{"formula": "indium gallium arsenide In4GaAs5", "sg": "No. 119", "xc": "PBE", "single-crystal elastic constant C44 [GPa]": 35.08, "Hill-averaged Poisson ratio": 0.272, "empirical-model Hv [GPa]": 4.076, "longitudinal acoustic velocity (polycrystalline average) [km s⁻¹]": 4.039, "transverse acoustic velocity vT in polycrystalline form [km s⁻¹]": 2.260, "Debye temperature ΘD from the average sound velocity [K]": 245.5}
{"formula": "tungsten disilicide", "sg": "No. 181", "case": "lattice parameters set to TaSi2 values", "xc": "PBE", "single-crystal elastic constant C44 [GPa]": 114.2}
{"formula": "niobium phosphide", "sg": "No. 109", "measured": "C44 109 GPa (tetragonal non-centrosymmetric, single crystal, 77 K, ultrasound pulse-echo)", "xc": "PBEsol", "single-crystal elastic constant C44 [GPa]": 111.6, "Hill-averaged Poisson ratio": 0.261, "longitudinal acoustic velocity (polycrystalline average) [km s⁻¹]": 7.344, "transverse acoustic velocity vT in polycrystalline form [km s⁻¹]": 4.174, "Debye temperature ΘD from the average sound velocity [K]": 553.6}
{"formula": "SnGeS2", "sg": "No. 123", "xc": "PBEsol", "single-crystal elastic constant C44 [GPa]": 23.71, "Hill-averaged Poisson ratio": 0.252, "longitudinal acoustic velocity (polycrystalline average) [km s⁻¹]": 4.867, "transverse acoustic velocity vT in polycrystalline form [km s⁻¹]": 2.804, "Debye temperature ΘD from the average sound velocity [K]": 333.4}
{"formula": "cesium lithium cobalt fluoride CsLiCoF4", "sg": "No. 123", "xc": "PET-OMat-S (machine-learned potential)", "remark": "not the ground state", "single-crystal elastic constant C44 [GPa]": 0.77, "Hill-averaged Poisson ratio": 0.382}
{"formula": "BeZn2SSe2", "sg": "No. 156", "xc": "PET-OMat-S (machine-learned potential)", "single-crystal elastic constant C44 [GPa]": 29.17, "Hill-averaged Poisson ratio": 0.287, "longitudinal acoustic velocity (polycrystalline average) [km s⁻¹]": 4.887, "transverse acoustic velocity vT in polycrystalline form [km s⁻¹]": 2.668, "Debye temperature ΘD from the average sound velocity [K]": 323.8}
{"formula": "cadmium zinc telluride Cd3ZnTe4", "sg": "No. 156", "xc": "PET-OMAD-S (machine-learned potential)", "single-crystal elastic constant C44 [GPa]": 13.49}
{"formula": "SrPbSe2", "sg": "R-3m", "xc": "MACE-MPA-0 (machine-learned potential)", "single-crystal elastic constant C44 [GPa]": 32.92, "Hill-averaged Poisson ratio": 0.249, "longitudinal acoustic velocity (polycrystalline average) [km s⁻¹]": 3.470, "transverse acoustic velocity vT in polycrystalline form [km s⁻¹]": 2.006, "Debye temperature ΘD from the average sound velocity [K]": 211.1}